Fe1 Na2 S2 (Ibam, orthorhombic); DFT-r2SCAN; density 2.71 g cm⁻³; energy relative to competing phases -4 meV/atom; cohesive energy 3.60 eV per atom
Co1 Fe2 Se4 (I-4, tetragonal); r2SCAN+rVV10; largest atomic magnetic moment 3.49 μB; magnetisation μ0M 0.22 T
Na3 Sb1 (Cmcm, orthorhombic); DFT-PBE; net magnetization 0.00 μ_B/atom
hexagonal KLiSO4; G0W0@r2SCAN; minimum direct band gap Eg (G0W0 on r2SCAN) 9.24 eV; direct QP gap minus fundamental QP gap (G_0W_0 from r2SCAN) 0.10 eV
O2 Zr1 (C2/c, monoclinic); DFT-PBE; average volume per atom 13.3 Å³ per atom [experimental value: O2 Zr1 (P21/c): volume = 11.70 Å³/atom (diffraction)]
Ag2 In1 Li4 (C2/m, monoclinic); r2SCAN+rVV10; density 5.01 g cm⁻³; cohesive energy 2.40 eV per atom; density of states at the Fermi level 0.352 per eV per atom
K3 O10 Sc3 Ti2 (Cmcm, orthorhombic); r2SCAN+rVV10; net magnetization 0.00 μ_B/atom
Au1 Cl3 Cs1 (P-421c, tetragonal); r2SCAN with spin-orbit coupling; VBM spin splitting (r2SCAN) 0.000 meV; spin splitting at the bottom of the conduction band with the r2SCAN meta-GGA 5 meV; Rashba coupling strength αR at the bottom of the conduction band in r2SCAN 0.07 eV Å; single-axis share of the spin texture at the conduction band minimum in r²SCAN 50 %; r²SCAN-calculated overall uniaxial share of spin polarisation at the conduction band edge 50 %
K3ReH6 (Fm-3m); r2SCAN+rVV10; net magnetization 0.00 μ_B/atom
ZrWI7 (Cm); r2SCAN+rVV10; net magnetization 0.00 μ_B/atom
Co1 Li4 O6 Sn1 (C2, monoclinic); r2SCAN+U; largest atomic magnetic moment 1.06 μB; magnetisation μ0M 0.00 T; energy gain of the FM state over the most stable alternative spin configuration -1 meV per magnetic atom
Be1 Mn1 O4 Si1 (Pc, monoclinic); r2SCAN+U; average volume per atom 11.1 Å³ per atom
RbLiLu2O4 (Amm2); r2SCANh; calculated min. direct gap 4.84 eV; density 7.27 g cm⁻³; energy relative to competing phases 102 meV/atom
Au3 Mg1 (I4/mmm, tetragonal); DFT-PBE; E_f -0.41 eV per atom
trigonal Mg3As2; DFT-r2SCAN; density 3.49 g cm⁻³; energy relative to competing phases 31 meV/atom; cohesive energy 2.94 eV per atom [experimental value: Mg3As2 (phase not stated): density = 3.15 g/cm³ (298 K)]
S2 Tl1 Y1 (R-3m, rhombohedral); HSEsol; average volume per atom 25.3 Å³ per atom
huntite-type YAl3(BO3)4; DFT-PBE; calculated Eg 5.42 eV [experimental value: optical gap = 7.5 eV (ultraviolet transmission cutoff)]
Rb1 Sb2 Se4 (P-1, triclinic); diffusion Monte Carlo on cohesion (with LDA's fixed nodes, against r2SCAN+rVV10); DMC correction to the cohesive energy -0.12 eV per atom
La2MgZrO6 (Fm-3m); DFT-r2SCAN; net magnetization 0.00 μ_B/atom
Mn1 Mo1 O6 Sr2 (R-3, rhombohedral); r2SCAN+U; average volume per atom 12.8 Å³ per atom [experimental value: Mn1 Mo1 O6 Sr2 (P21/c): volume = 12.81 Å³/atom (diffraction)]
Ca1 F4 Lu2 O2 (I4/mmm, tetragonal); DFT-HSE06; net magnetization 0.00 μ_B/atom
ZnAl2Te4 (I-4); DFT-HSE06; calculated min. direct gap 2.57 eV
Cd1 La3 Na1 O6 (R-3c, rhombohedral); r2SCANh; calculated Eg 4.08 eV
Cs2ZrWN4 (I-4); DFT-PBE; density 5.62 g cm⁻³; energy relative to competing phases -32 meV/atom; cohesive energy 5.45 eV per atom